Calculated properties

## tetragonal CsAuCl3 perovskite
DFT-r2SCAN results
atomic volume: 30.5 A^3/atom
measured: volume = 30.49 Å³/atom (diffraction)